First-principles data

When Cu<sub>6</sub>PtAg (P-6m2) is calculated with PBE, the density of states within about 0.2 eV of the Fermi level is 0.304 states/eV per atom. We ran RPBE on barium sulphide (BaS) (F-43m) (remark: doubtful: it includes the strain energy of another functional's geometry) and found that its energy relative to the rocksalt structure is 165.2 meV/atom. When a 2D form of hafnium nitride bromide (HfNBr) (biaxially strained in plane by +1%) is calculated with revTPSS, the electron affinity is 4.16 eV. When Cu<sub>3</sub>Ni (R-3m) ((0001) in-plane biaxial strain of +0.5%) is calculated with LDA, the density of states within about 0.2 eV of the Fermi level is 0.537 states/eV per atom, the mean Fermi velocity is 5.282 10⁵ m/s, the energy relative to the unstrained cell is 0.754 meV/atom and the mean in-plane stress, positive in tension is 2.001 GPa. We ran PBE+D3(BJ) on ZrHfS<sub>4</sub> (P-3m1) and found that its computed band gap is 0.70 eV. When cubic potassium metaaluminate is calculated with PET-MAD-S 1.6 (machine-learned potential), the volume is 15.9 Å³/atom. As measured, KAlO2 (Pbca) has a volume of 14.35 Å³/atom (300 K, diffraction). We ran rev-vdW-DF2 on Ge4SSe2Te (Pm) (-1.5% uniaxial strain along [100]) and found that its computed smallest direct gap is 0.609 eV. We ran LDA on a sheet of SnGeSe2 and found that its computed band gap is 0.65 eV.